Computed values

| Formula | Symmetry | System | Method | Remark | Result | experiment |
|---|---|---|---|---|---|---|
| ordered Hf<sub>0.25</sub>Ti<sub>0.75</sub>N | #65 | - | a learned potential, harmonic, on a structure that the potential relaxed and DFT didn't | - | MLIP-predicted lowest ω<sub>opt</sub>(Γ) (< 0 if imaginary) 157 cm⁻¹; highest Γ-point phonon frequency without LO-TO splitting (machine-learning potential) 632 cm⁻¹; minimum phonon frequency over cell-doubling q-points with a machine-learned interatomic potential (negative values denote imaginary frequencies) 117 cm⁻¹; imaginary soft-mode frequency from an ML potential (most negative value, 0 if none) 0 cm⁻¹; phonon ω<sub>max</sub> (MLIP) 634 cm⁻¹; average vibrational frequency calculated with a machine-learned force field 382 cm⁻¹ | - |
| AgHg2BSe4 | I-42m | - | r2SCAN+rVV10 | - | net magnetic moment μ 0.0 μB/atom | - |
| TiO<sub>5</sub>S | #33 | - | r2SCAN | - | mass density 2.85 g/cm^3; decomposition energy (negative if stable) -36 meV/atom; atomisation energy per atom 5.34 eV/atom | TiO5S (phase not stated): density = 2.96 g/cm³ |
| ZrCuTlSe<sub>3</sub> | #63 | temperature: 300 | HSE06 | - | BTE-predicted c-direction phonon thermal conductivity κ<sub>ph</sub> at 300 K in HSE06 1.12 W/m-K | thermal conductivity = 1.15 W/(m K) (295 K) |
| InScS<sub>3</sub> | #141 | - | r2SCAN+rVV10 | without LO-TO splitting | top zone-centre optical mode 383 cm⁻¹ | - |
| α-FeSO<sub>4</sub> | - | - | Boltzmann equation in the hybrid HSE06 | without scattering by spins | lattice thermal conductivity anisotropy ratio κ<sub>max</sub>/κ<sub>min</sub> at 300 K (BTE, HSE06) 1.53; lattice thermal conductivity along the least conductive direction at 300 K (BTE, HSE06) 3.06 W/m-K; average lattice thermal conductivity at 300 K from the Boltzmann transport equation (HSE06) 3.81 W/m-K | - |
| NaBiO2 | C2/c | - | r2SCAN+rVV10 | - | formation enthalpy -1.5 eV/atom | - |
| CaV<sub>2</sub>O<sub>10</sub>P<sub>2</sub> | #43 | - | Boltzmann equation in r2SCAN+U | - | wave-like tunneling fraction of the lattice thermal conductivity at 600 K from the Boltzmann transport equation with r2SCAN+U 39.05 %; mean phonon Γ/ω at 600 K (r2SCAN+U BTE) 4.80 % | - |